Calculated properties

Q: What does HSE06@PBE give for the (100) surface of HInO2 [Pmn21] (9.9 Å film)?
A: The ionization potential (IP) is 7.84 eV.

Q: What does PBE give for cubic gallium antimonide(110) surface (4.3 Å slab)?
A: The ionization potential (IP) is 4.66 eV.
Experimentally, the (110) surface of GaSb (F-43m) has an ionisation energy of 4.91 eV ((110) face).

Task: estimate the HSE06 result for the (001) surface of CsI3 [Pnma] (10.1 Å film).
Answer: ionization potential (IP) 6.48 eV

Q: What does r2SCAN give for TiGeO4(010) surface [Cmmm] (12.9 Å slab)?
A: The ionization potential (IP) is 8.12 eV.

Q: What does rev-vdW-DF2 give for a nanosheet of orthorhombic germanium selenide (layer count 1)?
A: The ionization potential (IP) is 4.67 eV.
As measured, GeSe (orthorhombic (GeS-type, Pnma)) has an ionisation energy of 5.47 eV (photoemission).

Task: estimate the HSE06@PBE result for NaBiO2(001) surface [C2/c] (7.2 Å slab).
Answer: ionization potential (IP) 5.10 eV

Q: What does rSCAN give for zinc-blende gallium phosphide(110) surface [F-43m] (9.6 Å slab)?
A: The ionization potential (IP) is 5.66 eV.
Experiment gives the (110) surface of GaP (F-43m) an ionisation energy of 6.01 eV ((110) face).

Task: estimate the HSEsol result for a neutral antimony vacancy defect (6-fold site) in a sheet of Sb2STe2 (simulation box of 35 atoms) (remark: doubtful: the k-mesh, or the interpolation on it, may be too coarse).
Answer: ionization potential (IP) 6.28 eV

Q: What does HSE06 give for a nanosheet of Sb2SeTe2 [R3m] (layer count 1) (remark: doubtful)?
A: The ionization potential (IP) is 5.64 eV.

Q: What does HSE06+D4 give for cadmium orthosilicate(010) surface [Pbam] (14.6 Å slab)?
A: The ionization potential (IP) is 5.98 eV.

Q: What does HSE06@PBE give for Hf2P2S(10-11) surface [P-3m1] (6.2 Å slab)?
A: The ionization potential (IP) is 3.92 eV.

Task: estimate the r2SCAN+rVV10 result for a sheet of 3R-MoSe2 [R3m] (4 layers) (remark: doubtful).
Answer: ionization potential (IP) 4.98 eV

Q: What does PBEsol give for GaAlO3(11-20) surface [R3c] (9.8 Å slab)?
A: The ionization potential (IP) is 7.11 eV.

Task: estimate the HSE06@PBE result for cubic aluminum phosphide(110) surface (5.8 Å slab).
Answer: ionization potential (IP) 6.06 eV

Task: estimate the PBE result for the (10-11) surface of SnSe2 [P6222] (10.1 Å film) (remark: doubtful: the cells may differ in a second way, such as a distortion that only some of them made, so their differences needn't come from the stated change).
Answer: ionization potential (IP) 5.97 eV

Q: What does LDA give for GeSi2(11-20) surface [P-3m1] (3.9-Å-thick slab passivated with hydrogen)?
A: The ionization potential (IP) is 5.10 eV.

Task: estimate the PBEsol result for a slab cut parallel to the (11-20) plane of InGaN2 (around 8 Å in thickness, indices relative to the ordered structure's axes, outermost In exchanged for Bi).
Answer: ionization potential (IP) 4.71 eV

Q: What does PBE+D3(BJ) give for a nanosheet of hafnium nitride chloride [R-3m] (layer count 1)?
A: The ionization potential (IP) is 6.67 eV.

Task: estimate the LDA result for the (110) surface of zinc-blende SiGe [F-43m] (15.8 Å film, hydrogen-capped).
Answer: ionization potential (IP) 4.55 eV

Task: estimate the optB88-vdW result for CuPt-ordered GaAlAs2(11-20) surface [R3m] (16.0 Å slab).
Answer: ionization potential (IP) 5.32 eV

Q: What does PBE give for a sheet of WV2MoO10 [P-4] (1 layer)?
A: The ionization potential (IP) is 5.75 eV.

Task: estimate the LDA result for zirconia(100) surface [P4_2/nmc] (9.0 Å slab).
Answer: ionization potential (IP) 5.47 eV

Q: What does r2SCAN give for the (11-20) surface of Sc3AlN4 [R-3m] (6.2 Å film)?
A: The ionization potential (IP) is 3.82 eV.

Task: estimate the revPBE result for a sheet of HfS2.
Answer: ionization potential (IP) 6.28 eV